Calculated properties

CdI2-type germanium diiodide | revTPSS (remark: it relaxed far from the starting structure) | heat of formation -0.33 eV/atom [experimental value: formation enthalpy = -77.83 kJ/mol (powder, 298 K, solution calorimetry)]